DFT results

Formula  Symmetry  Case  Method  Remark  Result  experiment
Ca$_2$HgF$_6$  #71  biaxial ε$_∥$ = -2.4%, (001) plane  DD-RSH-CAM  -  calculated minimum direct energy gap 8.519 eV  -
CaScGa  #129  -  PET-MAD-S 1.6 (machine-learned potential)  -  E$_{form}$ -0.5 eV per atom  -
monoclinic AsBr2Cd3Cl  Pm  with the lattice vectors of Cd3SbBr2Cl  PBEsol  -  lowest ω$_{opt}$(Γ) (< 0 if imaginary) 30.69 cm-1  -
Ta$_2$MoGa  #123  -  r2SCAN+SOC  -  calculated bandgap energy 0.0 eV  -
Pt2CuLi  Pmmm  -  PBEsol  -  lowest ω$_{opt}$(Γ) (< 0 if imaginary) 55.68 cm-1; electron-phonon mass enhancement parameter λ 0.385; 300 K electron mean free path 7.888 nm  -
In$_2$BiSbS$_6$  #31  -  r2SCAN+D3(BJ)-ATM  -  volume 24 Å³ per atom  -
SrGa$_2$Te$_4$  #66  -  HSE06  -  volume 34 Å³ per atom  volume = 32.54 Å³/atom (diffraction)
In$_2$NiCu  #123  -  LDA  -  calculated bandgap energy 0.0 eV  -
NbSe$_2$I$_2$  #12  -  PET-OMAD-S+D3(BJ) (machine-learned potential)  doubtful: it relaxed to a cell whose proportions differ from the given one's by over 8%  lowest ω$_{opt}$(Γ) (< 0 if imaginary) 55.62 cm-1  -
TiSnPtS$_6$  #146  biaxial ε$_∥$ = +2.4%, (0001) plane  HSE06+D3(BJ)  -  calculated bandgap energy 0.8 eV  -
C15 NbCr$_2$  #227  -  N12-SX  -  density of states within about 0.2 eV of the Fermi energy 0.533 states/eV per atom  -
NaLaHfSnO6  R3  -  SevenNet-l3i5 (machine-learned potential)  -  Debye characteristic temperature from elastic data 424.5 K  -
cadmium gallate spinel  -  -  GFN1-xTB (tight binding)  -  lowest ω$_{opt}$(Γ) (< 0 if imaginary) 72.86 cm-1  -
TlBiCl$_6$  #149  -  SevenNet-0+D3(BJ) (machine-learned potential)  without LO-TO splitting  highest-frequency Γ mode without LO–TO splitting 244 cm-1  -
IrPd$_3$In$_4$  #123  -  PBEsol  -  electrical resistivity at 300 K 13 μΩ-cm  -
Cu$_2$ZnGeTe$_4$  #121  -0.75% [100] uniaxial strain  HISS  -  volume 27 Å³ per atom  -
LiCu$_3$TiTe$_4$  #215  biaxial ε$_∥$ = +4.5%, (111) plane  PBEsol  -  lowest ω$_{opt}$(Γ) (< 0 if imaginary) 56.92 cm-1; mean electronic dielectric constant ε$_∞$ 9.600; mean long-wavelength refractive index 3.098  -
Li5Cd4  P-3m1  -  MACE-MPA-0 (machine-learned potential)  -  incompressibility 28 GPa  -
CsCu$_2$VS$_4$  #40  -  HSE06  -  E$_{form}$ -1.0 eV per atom  -
ordered Hf$_{0.25}$Ti$_{0.75}$P  #221  -  PBEsol  -  incompressibility 146 GPa  -
ordered Ba$_{0.5}$Ca$_{0.5}$Te  #194  -  PBEsol  -  lowest ω$_{opt}$(Γ) (< 0 if imaginary) 46.05 cm-1; direction-averaged lattice contribution to the thermal conductivity at room temperature 3.146 W/m·K; phonon thermal conductivity perpendicular to the c-axis at room temperature 2.947 W/m·K; lattice thermal conductivity in the c direction at room temperature 3.544 W/m·K; average lattice thermal conductivity of the isotopically pure crystal at room temperature 3.202 W/m·K  -
RuMo$_3$CN  #44  -  vdW-DF-cx  doubtful: it includes the strain energy of another functional's geometry  E$_{form}$ -0.2 eV per atom  -
TaNbCu3Al3  P4mm  +1.5% biaxial strain in the (001) plane  mBEEF  -  calculated bandgap energy 0.0 eV  -
Sc2ZnAl3  R-3m  -0.75% biaxial strain in the (0001) plane  r2SCAN  -  volume 17 Å³ per atom  -